First-principles data

1. Li2Cu2ZrSe4 in I-42m: the RPA on the volume (on r²SCAN's orbitals) RPA atomic volume 22.52 Å^3/atom
2. orthorhombic CaZrO3(140): r²SCAN surface energy σ 1.44 J/m²
3. SrAlSiH in P3m1: r²SCAN mean atomic volume 19.1 Å^3/atom
4. γ-LiIO3(100): r²SCAN surface energy σ 0.38 J/m²
5. inverse trirutile Cr2WO6: HSE06 mean atomic volume 10.3 Å^3/atom [expt.: volume = 10.28 Å³/atom (diffraction)]
6. RbOH in Cmc21: r²SCAN ΔE_f -1.41 eV per atom [expt.: RbOH (P21/m): formation enthalpy = -98.9 kcal/mol (298 K)]
7. YMgSb in I4/mmm: r²SCAN+rVV10 mass density 5.25 g/cm3, decomposition energy (negative if stable) 63 meV atom⁻¹, cohesion energy 3.86 eV per atom, DOS at the Fermi level 0.34 per eV per atom
8. Fe4Ni in Fmmm, (011) surface: r²SCAN workfunction 4.38 eV
9. Bi2CoMnO6 in C2/c: r²SCAN+U elastic shear modulus 64 GPa, Young's modulus 165 GPa
10. RbErS2 in R-3m: DD-RSH-CAM (remark: 4f levels left out) calculated energy band gap 3.98 eV
11. CePdPtGe2(100) in P4/nmm: r²SCAN surface energy σ 1.21 J/m²
12. V7W2Mo2 in C2/m: r²SCAN mean atomic volume 14.2 Å^3/atom
13. Ti5GaSb3 in P63/mcm: r²SCAN ΔE_f -0.62 eV per atom
14. cavoite (CaV3O7): r²SCAN ΔE_f -2.83 eV per atom
15. double perovskite Ba2CoReO6: r²SCAN+U ΔE_f -2.43 eV per atom
16. NaAu3O4 in Pm-3n: r²SCAN elastic shear modulus 27 GPa, Young's modulus 78 GPa